Calculated properties

Calculations on SnSi3C4 (space group P-43m) with DFT-PBE yield a theoretical smallest direct gap of 1.823 eV.
Measurements on PbSnO3 (Fd-3m) find a band gap of 2.8 eV (powder, UV-vis diffuse reflectance). With GW (G0W0 from PBE), we obtain for lead metastannate (PbSnO$_3$) (space group P4mm) a theoretical smallest direct gap of 3.576 eV.
Calculations on SiGe$_5$ (space group I-4m2) with HSE06@PBE yield a theoretical smallest direct gap of 0.986 eV.
Calculations on BiNbLi$_2$O$_6$ (space group R-3) (+4.5% biaxial strain in the (0001) plane) with HSE06@PBE yield a theoretical smallest direct gap of 2.308 eV.
Experiment gives MgO (rock-salt, Fm-3m) a band gap of 7.8 eV (approximate). Calculations on h-magnesia (space group P6$_3$/mmc) (started as P63/mmc) with DFT-r2SCAN yield a theoretical smallest direct gap of 4.161 eV.
With PBE+D3(BJ), we obtain for Mo$_2$W$_2$SSe$_7$ (space group Pm) (+1.5% biaxial strain in the (001) plane) a theoretical smallest direct gap of 1.174 eV.
Calculations on a two-dimensional crystal of tungsten disulphide (WS$_2$) with WC yield a theoretical smallest direct gap of 1.952 eV.
With HSE06@PBE, we obtain for GeSi$_2$O$_6$ (space group C2) (+4.5% shear strain between [100] and [010]) a theoretical smallest direct gap of 6.603 eV.
With HSE06@PBE, we obtain for In3P2As (space group Cm) a theoretical smallest direct gap of 0.918 eV.
As measured, TiO2 (anatase, I41/amd) has a smallest direct gap of 3.5 eV. Calculations on titania(B) with TPSS yield a theoretical smallest direct gap of 3.042 eV.
With GLLB-SC, we obtain for ordered Sn$_{0.2}$Si$_{0.8}$C (space group P3m1) a theoretical smallest direct gap of 3.422 eV.
Calculations on InBNP (space group P3m1) (on the lattice of GaBNP) with PBE0 yield a theoretical smallest direct gap of 1.970 eV.
Calculations on ordered Si$_{0.5}$Ge$_{0.5}$O$_2$ (space group P-4m2) (on the lattice of TiGeO4) with DFT-r2SCAN yield a theoretical smallest direct gap of 1.964 eV.
As measured, unstrained ZnS (2H, P63mc) has a band gap of 3.91 eV (2 K, gap at Gamma). Calculations on ZnS (space group P63mc) (on the lattice of ZnSe) with PBE0@PBE yield a theoretical smallest direct gap of 3.409 eV.
With DFT-PBEsol, we obtain for PbAl2HfO6 (space group I-42m) a theoretical smallest direct gap of 3.328 eV.
Calculations on AlInO$_3$ (space group R32) with WC yield a theoretical smallest direct gap of 2.784 eV.
Calculations on titanium(IV) chloride (TiCl$_4$) (space group P2/c) with DFT-HSE06 yield a theoretical smallest direct gap of 3.743 eV.
As measured, unstrained SiO2 (P42/mnm) has an optical gap of 8.75 eV (single crystal, 290 K, optical absorption threshold). With DFT-PBEsol, we obtain for alpha-quartz silicon dioxide (+2.4% biaxial strain in the (0001) plane) a theoretical smallest direct gap of 5.909 eV.
Calculations on Hf2ZrGeO8 (space group Amm2) with DFT-PBE yield a theoretical smallest direct gap of 2.579 eV.
With HSE06@PBE, we obtain for Ge$_8$SSe$_3$Te$_4$ (space group Pm) (+1.6% uniaxial strain along [010]) a theoretical smallest direct gap of 0.746 eV.
As measured, Si3N4 (cubic spinel, Fd-3m) at ambient pressure has a band gap of 4.8 eV (powder, soft X-ray absorption and emission spectroscopy). Calculations on spinel silicon nitride (at 4.5 GPa) with HSE06@PBE yield a theoretical smallest direct gap of 4.827 eV.
Calculations on GaAl6P7 (space group Cm) (-2% biaxial strain in the (010) plane) with DFT-PBEsol yield a theoretical smallest direct gap of 1.495 eV.
With PBEsol+D3(BJ), we obtain for ZnCdSeTe (space group P3m1) (+3% biaxial strain in the (10-10) plane) a theoretical smallest direct gap of 0.251 eV.
Measurements on SrTiO3 (Pm-3m) find a smallest direct gap of 3.74 eV (photoelectrolysis quantum efficiency). With GLLB-SC, we obtain for STO (SrTiO$_3$) (space group Amm2) a theoretical smallest direct gap of 4.370 eV.
With GW (G0W0 from PBEsol), we obtain for AlScSb$_2$ (space group P3m1) (at 4 GPa) a theoretical smallest direct gap of 1.730 eV.
Calculations on ordered Mg$_{0.5}$Zn$_{0.5}$Te (space group R3m) with DFT-PBE yield a theoretical smallest direct gap of 1.248 eV.
In experiments on GaP (F-43m), the smallest direct gap is 2.78 eV (E0 end point of the alloy series). With PBE0, we obtain for zincblende gallium(III) phosphide (space group F-43m) a theoretical smallest direct gap of 3.355 eV.
As measured, Cu2O (Pn-3m) has a band gap of 2.0 eV (cuprite). With DFT-PBEsol, we obtain for cuprite (copper(I) oxide) a theoretical smallest direct gap of 0.551 eV.
Calculations on ScB7N8 (space group Cm) with PBE+D3(BJ) yield a theoretical smallest direct gap of 1.076 eV.
With LDA (VWN), we obtain for ScAl5N6 (space group C2/m) (+2% uniaxial strain along [010]) a theoretical smallest direct gap of 2.943 eV.
With DFT-r2SCAN, we obtain for Zn$_3$MgS$_2$Se$_2$ (space group Amm2) a theoretical smallest direct gap of 2.354 eV.
With DFT-PBEsol, we obtain for AlIn$_3$Cu$_4$O$_8$ (space group P2/m) (+0.5% uniaxial strain along [001]) a theoretical smallest direct gap of 0.554 eV.